Computed values

Q: What does HSE06 hybrid DFT give for CsSbSe2 in #14?
A: The theoretical direct gap E_g^dir is 2.12 eV and the theoretical E_g^SOC is 1.89 eV.

In experiments on BiO2 (monoclinic, C2/c), the optical gap is 2.0 eV (powder, UV-Vis diffuse reflectance).
Task: estimate the HSE06 hybrid DFT result for BiO2 in C2/c.
Answer: theoretical direct gap E_g^dir 1.81 eV

Task: estimate the HSE06 hybrid DFT result for Cd3TeSe2 in #43.
Answer: theoretical direct gap E_g^dir 1.44 eV and theoretical E_g^SOC 1.25 eV

Task: estimate the HSE06 hybrid DFT result for TlSr2TaO6 in #14.
Answer: theoretical direct gap E_g^dir 4.13 eV and theoretical E_g^SOC 3.70 eV

Q: What does HSE06 hybrid DFT give for Bi2AsS2 in C2/m?
A: The theoretical direct gap E_g^dir is 0.68 eV.

Q: What does HSE06 hybrid DFT give for Na2Li2ZnTeO6 in #70?
A: The theoretical direct gap E_g^dir is 3.97 eV, the calculated density is 4.37 g cm⁻³ and the ΔE vs. competing phases is 38 meV atom⁻¹.

Q: What does HSE06+D3 give for W3O8(SO4) in #4?
A: The theoretical direct gap E_g^dir is 2.87 eV, the theoretical E_g^SOC is 2.84 eV, the calculated density is 6.07 g cm⁻³ and the ΔE vs. competing phases is 58 meV atom⁻¹.

Q: What does HSE06 hybrid DFT give for Ca3C3Se in #187?
A: The theoretical direct gap E_g^dir is 2.77 eV and the theoretical E_g^SOC is 1.89 eV.

In experiments on BaZrO3 (cubic perovskite, Pm-3m), the smallest direct gap is 4.86 eV (UV-visible transmittance). In experiments on BaZrO3 (cubic, Pm-3m), the density is 6.26 g/cm³ (theoretical density). In experiments on BaZrO3 (perovskite, Pm-3m), the band gap is 5.0 eV (powder, optical spectroscopy).
Task: estimate the HSEsol result for BaZrO3 in #140.
Answer: theoretical direct gap E_g^dir 4.74 eV, theoretical E_g^SOC 4.71 eV, calculated density 6.38 g cm⁻³ and ΔE vs. competing phases -50 meV atom⁻¹

Q: What does r²SCAN+rVV10 give for Cd3BeTe4 in #121?
A: The theoretical direct gap E_g^dir is 1.68 eV.

Q: What does r²SCAN+U give for CsCu3Co4Ge2O12 in #12?
A: The theoretical direct gap E_g^dir is 2.38 eV.

Task: estimate the HSE06 hybrid DFT result for SrZn4Te5 in P213.
Answer: theoretical direct gap E_g^dir 2.20 eV